Computed values

Experimentally, AsIn (wurtzite, P63mc) has a band gap of 0.48 eV (nanostructure, 10 K, polarized photocurrent spectroscopy). With HSE06, we obtain for In-site Bi in 2H-AsIn (1 in 18) a calculated largest spacing between adjacent energy levels near the Fermi level of 0.365 eV, a calculated occupied-unoccupied gap of 0.365 eV and a largest local magnetic moment (spin contribution) of 0.000 μ_B.

Calculations on a neutral vacant Ga site (next to 4 Sb) in ordered In0.4Ga0.6As0.6Sb0.4 (I-4m2, No. 119) (30-atom cell) with HSE06 yield a calculated largest spacing between adjacent energy levels near the Fermi level of 0.255 eV and a calculated occupied-unoccupied gap of 0.000 eV.

Experimentally, Pb4Se4SnTe (alloy, Fm-3m) has a band gap of 0.14 eV (300 K, handbook value). With HSE06, we obtain for Pb4Se4SnTe (Cm, No. 8) a calculated largest spacing between adjacent energy levels near the Fermi level of 0.666 eV and a calculated occupied-unoccupied gap of 0.666 eV.

With HSE06, we obtain for N substituting for O (3-fold site) in NaLa2C3O9F (P-6m2) (1 in 27) a calculated largest spacing between adjacent energy levels near the Fermi level of 3.486 eV, a calculated occupied-unoccupied gap of 3.486 eV, a net spin magnetic moment per cell of 1 μ_B and a largest local magnetic moment (spin contribution) of 0.456 μ_B.

With mBEEF, we obtain for a neutral Zn self-interstitial in MgS5TeZn5 (P3m1, No. 156) (48-atom cell) a calculated largest spacing between adjacent energy levels near the Fermi level of 0.824 eV and a calculated occupied-unoccupied gap of 0.824 eV.

Calculations on W substituting for Si in ilmenite-type ZnSiO3 (R-3) (1 in 8) with HLE16 yield a calculated largest spacing between adjacent energy levels near the Fermi level of 2.422 eV and a calculated occupied-unoccupied gap of 0.000 eV.

With HSE06, we obtain for a neutral Se self-interstitial in ordered Cd0.6Zn0.4S0.2Se0.8 (Cm, No. 8) (30-atom cell) a calculated largest spacing between adjacent energy levels near the Fermi level of 1.524 eV and a calculated occupied-unoccupied gap of 1.524 eV.

In experiments on CCuNS (R3m), the optical gap is 3.6 eV (β, p-type, absorption edge at 345 nm, diffuse reflectance). With HSEsol, we obtain for 3R beta-CCuNS a calculated largest spacing between adjacent energy levels near the Fermi level of 3.367 eV and a calculated occupied-unoccupied gap of 3.367 eV.

Experiment gives undoped CuGaSe2 (I-42d) a band gap of 1.68 eV (bulk). With r²SCAN, we obtain for Cu-site Cd in chalcopyrite CuGaSe2 (25% Cd) a calculated largest spacing between adjacent energy levels near the Fermi level of 0.254 eV and a calculated occupied-unoccupied gap of 0.000 eV.

Calculations on CdMgS6Zn4 (R3, No. 146) with DD-r2SCANH yield a calculated largest spacing between adjacent energy levels near the Fermi level of 3.960 eV and a calculated occupied-unoccupied gap of 3.960 eV.

When undoped MgSiO3 (enstatite, Pbca) is measured, the band gap is 8.8 eV (300 K, normal-incidence specular reflectance). Calculations on As substituting for Si in MgSiO3 post-perovskite (Cmcm) (1 in 12) with r²SCAN (remark: doubtful) yield a calculated largest spacing between adjacent energy levels near the Fermi level of 2.592 eV.

With DD-RSH-CAM, we obtain for a neutral Sr-on-Cs antisite (14-fold site) in ordered CsSrAs0.5Sb0.5 (P4mm, No. 99) (24-atom cell) (remark: doubtful) a calculated largest spacing between adjacent energy levels near the Fermi level of 0.971 eV and a net spin magnetic moment per cell of 1 μ_B.

Calculations on P-site Sn in F2MgMn2O8P2 (P-1, No. 2) (1 in 4) with LDA yield a calculated largest spacing between adjacent energy levels near the Fermi level of 0.558 eV and a calculated occupied-unoccupied gap of 0.558 eV.

Calculations on Mg-site Au in BeMgP4Si2 (I-4, No. 82) (1 in 4) with PBEsol yield a calculated largest spacing between adjacent energy levels near the Fermi level of 0.891 eV and a calculated occupied-unoccupied gap of 0.000 eV.

When La2O3 (C-form, Ia-3) is measured, the optical gap is 5.6 eV (film, onset of strong absorption, UV absorption edge). With DD-r2SCANH, we obtain for La-site Ta (site 1 of 2) in cubic La2O3 (1 in 16) a calculated largest spacing between adjacent energy levels near the Fermi level of 4.351 eV, a calculated occupied-unoccupied gap of 0.000 eV, a net spin magnetic moment per cell of 2 μ_B and a largest local magnetic moment (spin contribution) of 0.043 μ_B.

With HSE06, we obtain for P-site As (next to 4 N) in N6OP4 (Pnnm, No. 58) (1 in 16) a calculated largest spacing between adjacent energy levels near the Fermi level of 5.829 eV and a calculated occupied-unoccupied gap of 5.829 eV.